Ru2NiAg (R-3m) was studied in PBEsol, where its V/N equals 13 Å3/atom.
CoNiAl2 (P4/mmm) (at 3 GPa) was studied in PBE, where its electronic DOS in a window of about ±0.2 eV centered on the Fermi energy equals 0.573 states/eV per atom and its average v_F equals 3.693 10⁵ m/s.
Cu3TiO4 (P2/m) (at 4.5 GPa) was studied in r2SCAN, where its maximum site-projected spin moment equals 0.619 Bohr magnetons.
VCdO3 (Pm-3m) (at 12 GPa) was studied in PET-OMat-S (machine-learned potential), where its V/N equals 11 Å3/atom. Experimentally, VCdO3 (Pnma) at ambient pressure has a volume of 13.39 Å³/atom (diffraction).
PtCoFe2 (P2/m) was studied in PBEsol, where its total magnetic moment per atom equals 1.9 Bohr magnetons per atom.
Within LDA, Si5GeN8 (Pm) (+2.4% uniaxial strain along [010], other dimensions held) is found to have a computed band gap E_g of 3.5 eV.
Within AM05, Al2CuAg (P-6m2) is found to have a V/N of 15 Å3/atom.
ZnTh2 (I4/mcm) was studied in PET-OMat-S (machine-learned potential), where its V/N equals 27 Å3/atom. When it is measured, the volume is 27.15 Å³/atom (diffraction).